Compound	Space group	Case	Functional	Remark	Result	lab value
Gd5Lu3O12	I212121	-	DFT (r2SCAN)	-	rms displacement u_rms of Gd along [100] at T = 298 K 0.063 angstrom; rms displacement of Gd along the b axis at 298 K 0.063 angstrom; √⟨u_c²⟩ of Gd at 298 K 0.063 angstrom; rms displacement u_rms of Lu along [100] at T = 298 K 0.064 angstrom; rms displacement of Lu along the b axis at 298 K 0.064 angstrom; √⟨u_c²⟩ of Lu at 298 K 0.063 angstrom	-
tetragonal LaOF	P4/nmm	at 600 K	DFT (r2SCAN)	-	50% thermal conductivity accumulation frequency 78 cm⁻¹; 90% thermal conductivity accumulation frequency 331 cm⁻¹	-
YPdAl₄Ge₂ (yttrium palladium aluminum germanide)	R-3m	-	DFT (r2SCAN)	-	maximum phonon energy 45 meV	-
o-HfO₂	Pca2₁	-	DFT (r2SCAN)	-	Hf root mean square displacement (1D RMSD) at 298 K 0.052 angstrom; O root mean square displacement (1D RMSD) at 298 K 0.068 angstrom	-
BaAg₂SiSeS₃	P1	-	HSE06 + spin-orbit coupling	-	σ/τ at zero doping and T = 900 K 4.5e-05 ×10¹⁸ per Ω m s	-
Na₃As (sodium arsenide)	P6₃/mmc	-	r2SCAN + spin-orbit coupling	The undoped crystal's own electrons and holes change the coefficient by 10 μV/K or more up to 10¹⁸ per cm³ at 600 K and up to 10¹⁹ at 900 K, and the second set's often at heavier doping and lower temperature too. Those values, of which some even have their sign reversed, hang on the gap, and on giving electrons and holes the same relaxation time. r2SCAN usually makes a gap too narrow. HSE06 gives these bands a gap of 0.66 eV	a-axis electrical conductivity per relaxation time σ/τ of the undoped material at 600 K 0.016 ×10¹⁸ per Ω m s; a-axis electrical conductivity per relaxation time σ/τ of the undoped material at 900 K 0.21 ×10¹⁸ per Ω m s; intrinsic c-axis conductivity normalised by the relaxation time τ at 600 K 0.015 ×10¹⁸ per Ω m s; intrinsic c-axis conductivity normalised by the relaxation time τ at 900 K 0.21 ×10¹⁸ per Ω m s	-
LaSnF7	P21/c	at 300 K	DFT (r2SCAN)	-	lattice heat conductivity 1.7 W/m-K; κ_lat without phonon-isotope scattering 1.7 W/m-K; lattice thermal conductivity including grain-boundary scattering (100 nm grains) 1.4 W/m-K; phonon thermal diffusivity Dph 0.79 mm²/s; volumetric specific heat at constant volume 2.16 MJ/(m³ K); anharmonic phonon line width in % of frequency (heat-capacity-weighted average) 4.0	-
Sc2TeO6	P321	at 300 K	DFT (r2SCAN)	-	lattice heat conductivity 7.2 W/m-K; κ_lat without phonon-isotope scattering 7.3 W/m-K; lattice thermal conductivity including grain-boundary scattering (100 nm grains) 4.4 W/m-K; phonon thermal diffusivity Dph 2.8 mm²/s; volumetric specific heat at constant volume 2.56 MJ/(m³ K); anharmonic phonon line width in % of frequency (heat-capacity-weighted average) 1.3	-
Cs₄CaNi₃F₁₂ (cesium calcium nickel fluoride)	R-3m	-	r2SCAN+U	without LO-TO splitting	highest phonon wavenumber at q = 0 (without LO–TO splitting) 480 cm⁻¹	-
Na₂PtTeO₆	P-31c	at 600 K	DFT (r2SCAN)	-	κ-weighted median phonon group velocity for transport along the most conductive direction 2.4 km/s; median lifetime of heat-carrying phonons along the direction of highest thermal conductivity 4.3 ps	-
Er₅Sb₃ (erbium antimonide)	P6₃/mcm	-	r2SCAN+rVV10	without LO-TO splitting	highest phonon wavenumber at q = 0 (without LO–TO splitting) 178 cm⁻¹	-
thortveitite-type Y₂Si₂O₇	-	electrons in the conduction band	r2SCAN + spin-orbit coupling	-	thermopower at 300 K for a doping level of 1e+18 cm⁻³ -418 uV/K; thermopower at 300 K for a doping level of 1e+19 cm⁻³ -226 uV/K; thermopower at 300 K for a doping level of 1e+20 cm⁻³ -76 uV/K; thermopower at 300 K for a doping level of 1e+21 cm⁻³ -32 uV/K	-
CaHPO4	P1	-	DFT (r2SCAN)	-	volume per atom 11.1 Å³/atom	volume = 11.05 Å³/atom (diffraction)
NaCl-type TbSb	-	p-type conduction	r2SCAN + spin-orbit coupling	The undoped crystal's own electrons and holes change the coefficient by 10 μV/K or more up to 10²¹ per cm³ at 300 K, up to 10²¹ at 600 K and up to 10²¹ at 900 K, and the second set's often at heavier doping and lower temperature too. Those values, of which some even have their sign reversed, hang on the overlap, and on giving electrons and holes the same relaxation time. r2SCAN can close a real gap. In the DFT code and without spin-orbit coupling, HSE06 gives these bands no gap	thermopower at 600 K for a doping level of 1e+18 cm⁻³ -13 uV/K; thermopower at 600 K for a doping level of 1e+19 cm⁻³ -13 uV/K; thermopower at 600 K for a doping level of 1e+20 cm⁻³ -11 uV/K; thermopower at 600 K for a doping level of 1e+21 cm⁻³ 7 uV/K	-
InSiTe3	C2/m	at 600 K	r2SCAN+rVV10	-	κ-weighted median phonon group velocity for transport along the most conductive direction 1.8 km/s; median lifetime of heat-carrying phonons along the direction of highest thermal conductivity 8.5 ps	-
KAuF4	I4/mcm	-	DFT (r2SCAN)	-	frequency of the most intense Raman mode 577 cm⁻¹; percent area of the most intense Raman band 36; absolute Raman scattering efficiency of the strongest line 110 ×10⁻⁹ per cm per sr; Raman efficiency (total) 310 ×10⁻⁹ per cm per sr; average electronic dielectric constant 2.28	-
BiCoRuO₆ (bismuth cobalt ruthenium oxide)	P312	at 600 K	r2SCAN+U	-	median mean free path Λ of thermal energy carriers 5.3 nm; median velocity of the phonons responsible for heat conduction 2.4 km/s; median lifetime of heat-carrying phonons 2.7 ps	-
La₄Co₃MnO₁₂ (lanthanum cobalt manganese oxide)	P-1	at 600 K	r2SCAN+U	-	median mean free path Λ of thermal energy carriers 9.1 nm; median velocity of the phonons responsible for heat conduction 2.7 km/s; median lifetime of heat-carrying phonons 3.2 ps	-
ZnMnIn₂O₆ (zinc manganese indium oxide)	R3	-	r2SCAN+U and HSE06	-	C15 -5.2 GPa	-
BaHfN2	P4/nmm	at 600 K	DFT (r2SCAN)	-	50% thermal conductivity accumulation frequency 78 cm⁻¹; 90% thermal conductivity accumulation frequency 451 cm⁻¹	-
InAsS₄	I-4	-	r2SCAN+rVV10 and r2SCAN	signs depend on the cell's orientation	e14 coefficient 0.00 C m⁻²; e15 coefficient -0.03 C m⁻²; e31 coefficient -0.19 C m⁻²; e36 coefficient -0.24 C m⁻²	-
Ca(OH)2	P-3m1	electrons	HSE06 + spin-orbit coupling	-	largest ratio of power factor to scattering time at 300 K 2.9 ×10¹⁰ W/(m K² s); largest ratio of power factor to scattering time at 600 K 8.1 ×10¹⁰ W/(m K² s); largest ratio of power factor to scattering time at 900 K 15 ×10¹⁰ W/(m K² s)	-
MgZn₂O₃ (magnesium zinc oxide)	P-3m1	electrons in the conduction band	HSE06 + spin-orbit coupling	-	thermopower at 900 K for a doping level of 1e+18 cm⁻³ -472 uV/K; thermopower at 900 K for a doping level of 1e+19 cm⁻³ -278 uV/K; thermopower at 900 K for a doping level of 1e+20 cm⁻³ -110 uV/K	-
double perovskite Ba2YBiO6	Fm-3m	-	DFT (r2SCAN)	has imaginary modes	lowest phonon frequency ω_min (imaginary shown as negative) -103 cm⁻¹; largest phonon frequency in the Brillouin zone 719 cm⁻¹	-